Calculated properties

Q: What does HSE give for Pb3TeO4I2 (Amm2, #38)?
A: The electron effective mass is 0.40 m_e.

Task: estimate the GGA-PBEsol result for the neutral Ga self-interstitial in Ba3CaGa3 intermetallic (P6_3/mmc, #194) (42-atom cell, from the pure elements).
Answer: formation energy 0.6 eV

Task: estimate the GGA-PBEsol result for a neutral S vacancy in CaSO4 (I4_1/a, #88) (24-atom cell).
Answer: theoretical widest gap near the Fermi level 2.875 eV and theoretical gap between filled and empty levels 0.058 eV

Q: What does GGA-PBEsol give for LuLiSTe (P3m1, #156)?
A: The lowest optical phonon at the zone centre (negative if imaginary) is 86.81 cm⁻¹.

Task: estimate the GGA-PBEsol result for neutral Y on the Cu site in Mg11YCu intermetallic (C2/m, #12) (52-atom cell).
Answer: density of states within about 0.4 eV of the Fermi level 0.492 states/eV per atom

Q: What does LDA give for the (100) surface of MgZn2Se2Te (Imm2) (4.1 Å film)?
A: The electron affinity is 3.3 eV.

Q: What does MACE-MPA-0 (machine-learned potential) give for the (11-20) surface plane of W2VCN2 (P-6m2, #187) (5.7 Å film)?
A: The surface energy is 2.3 J/m2.

Q: What does rev-vdW-DF2 give for Ag substituting for Ni in BaNi2Al9 (P6/mmm) (1 in 4)?
A: The density of states within about 0.4 eV of the Fermi level is 0.375 states/eV per atom.

Q: What does PET-OMat-S (machine-learned potential) give for Ni3Pt3Al2 intermetallic (Fmmm, #69)?
A: The volume is 13 Å³/atom.

Q: What does r²SCAN give for Sc4InSe6 (scandium indium selenide) (P2_1/m, #11)?
A: The lattice constant a is 3.901 Å, the lattice constant b is 20.41 Å and the lattice constant c is 6.775 Å.

Q: What does PET-MAD-S 1.6 (machine-learned potential) give for neutral Ir on the Ge site (5-fold site) in IrGe2 (iridium germanide) (C2/m, #12) (36-atom cell, Ge-rich)?
A: The formation energy is 1.8 eV.

Task: estimate the r²SCAN result for the (100) surface plane of Ruddlesden-Popper SnBa2O4 (I4/mmm, #139) (10.4 Å film).
Answer: ionization potential 4.1 eV

Q: What does LDA give for the (010) surface plane of TiCoAl intermetallic (Cmcm, #63) (10.4 Å film)?
A: The density of states within about 0.2 eV of the Fermi level is 0.999 states/eV per atom.

Task: estimate the HSE result for the (001) surface of V3SiC (Pnma) (11.1 Å film) (remark: doubtful: it includes the strain energy of another functional's geometry).
Answer: surface energy 2.9 J/m2

Task: estimate the HSE result for Ir substituting for Bi in tetradymite-type Bi2Te2Se (R-3m) (1 in 14).
Answer: theoretical widest gap near the Fermi level 0.769 eV and theoretical gap between filled and empty levels 0.769 eV
As measured, undoped Bi2Te2Se (kawazulite, rhombohedral tetradymite-type, R-3m) has a band gap of 0.3 eV (single crystal, 295 K, infrared reflectance with Kramers-Kronig analysis).

Q: What does r²SCAN give for CaRuO3 (calcium ruthenium oxide) (P6_322, #182)?
A: The elastic constant C33 is 382.1 GPa, the elastic constant C44 is 56.63 GPa, the Poisson's ratio (Hill average) is 0.297, the longitudinal speed of sound in a polycrystal is 6.402 km/s, the transverse speed of sound in a polycrystal is 3.439 km/s and the elastic Debye temperature is 482.8 K.
Measurements on CaRuO3 (Pnma) find a Debye temperature of 370 K (calorimetric, from low-temperature T^3 term, 3 to 10 K).

Task: estimate the GGA-PBEsol result for the (0001) surface plane of CoTiO3 (cobalt titanium oxide) (R-3, #148) (4.6 Å film).
Answer: surface energy 0.8 J/m2

Task: estimate the r²SCAN result for Li at the Zn position in W2Rh9Zn intermetallic (P4/mmm, #123) (1 in 4).
Answer: substitution energy 0.6 eV

Q: What does r²SCAN give for the (11-20) surface of SrHfP2 (R3m) (9.6 Å film)?
A: The ionization potential is 3.4 eV.

Task: estimate the TM result for neutral Hf on the Te site in a sheet of Hf2SiAsTe2 (54-atom cell) (remark: doubtful).
Answer: work function 4.1 eV

Q: What does PET-MAD-S 1.6 (machine-learned potential) give for rock-salt CaTe (Fm-3m, #225)?
A: The bulk modulus is 40 GPa.
In experiments on CaTe (Fm-3m), the bulk modulus is 42 GPa (NaCl type, mean cation polyhedral modulus, equals crystal's by symmetry).

Q: What does r²SCAN give for SrLa2Ag intermetallic (P4mm, #99)?
A: The formation energy is -0.1 eV/atom.

Q: What does HSE give for the (001) surface of Cs2PuO2Cl4 (C2/m) (11.8 Å film)?
A: The electron affinity is 4.7 eV.

Q: What does TM give for the (001) surface plane of Ta2Nb2Mn intermetallic (I4/mmm, #139) (8.1 Å film)?
A: The density of states within about 0.2 eV of the Fermi level is 1.358 states/eV per atom.

Q: What does N12 give for Ta at the Al position in chalcopyrite AlAgTe2 (1 in 8) (remark: doubtful: it includes the strain energy of another functional's geometry)?
A: The substitution energy is 2.8 eV.

Q: What does HSEsol give for the (10-11) surface of Ta6NbCo6 (R-3m) (12.6 Å film)?
A: The theoretical band gap is 0.0 eV.

Task: estimate the GGA-PBEsol result for neutral Y on the Ag site in YAgAl intermetallic (P-6m2, #187) (36-atom cell, from the pure elements).
Answer: formation energy 1.5 eV

Task: estimate the LDA result for U2RuGa8 (P4/mmm) (remark: not the ground state).
Answer: density of states within about 0.4 eV of the Fermi level 1.195 states/eV per atom and largest spin moment on one atom 0.001 μB

Task: estimate the CAM-B3LYP result for Ni at the Hf position in HfS3 (hafnium sulfide) (P2_1/m, #11) (1 in 8) (remark: doubtful).
Answer: theoretical widest gap near the Fermi level 3.141 eV
Experiment gives undoped HfS3 (ZrSe3 type, P21/m) an optical gap of 2.8 eV (optical absorption).

Q: What does PET-OMAD-S (machine-learned potential) give for the (110) surface of MgZn2O3 (C2221) (8.6 Å film)?
A: The surface energy is 1.8 J/m2.

Q: What does HSE give for N at the O position in Ba2LaTaO6 (barium lanthanum tantalum oxide) (R-3, #148) (1 in 18)?
A: The substitution energy is 5.4 eV.

Q: What does HSE give for a neutral I vacancy in a sheet of BaPbI (barium lead iodide) (24-atom cell)?
A: The largest spin moment on one atom is 0.073 μB.